1. KSrCeSbO6 (F-43m): r²SCAN ΔE_f -2.64 eV/atom
2. Pt5InSi (P4/mmm): GGA-PBEsol ΔE_f -0.55 eV/atom
3. Sc4PdZn3 (P4/mmm): revTPSS ΔE_f -0.50 eV/atom
4. Ti2Ga (P6_3/mmc): r²SCAN ΔE_f -0.46 eV/atom [observed: formation enthalpy -117 kJ/mol (give or take 0.015, by high-temperature direct synthesis calorimetry)]